Computed values

With DFT (LDA), we obtain for cubic cobalt metal (Co) (Fd3̄m, #227) a V/N of 10 A^3/atom. Experiment gives Co (Fm-3m) a volume of 11.13 Å³/atom (291 K, diffraction). With DFT-PBE, we obtain for trigonal ordered Si₀.₅Sn₀.₅ (P3m1, #156) a V/N of 28 A^3/atom.